Calculated properties

| Formula | Space group | Case | Functional | Result | measured |
|---|---|---|---|---|---|
| Sr₄IrO₆ | R3̄c, #167 | - | r2SCAN+rVV10 | volume per atom 15 A^3/atom | volume = 14.79 Å³/atom (diffraction) |
| SmZnAsO | R-3m | - | r2SCAN | shear modulus 52 GPa; modulus of elasticity 133 GPa | - |
| hexagonal TaSi₂ | - | (112̄1) facet, slab: large | r2SCAN | E_ads(H) from r2SCAN -0.33 eV | - |
| Li₃NbO₄ | I4̄2m, #121 | - | r2SCAN | ρ 3.26 g/cc; energy relative to the most stable decomposition products 47 meV per atom; cohesive energy (E_coh) 5.40 eV per atom | - |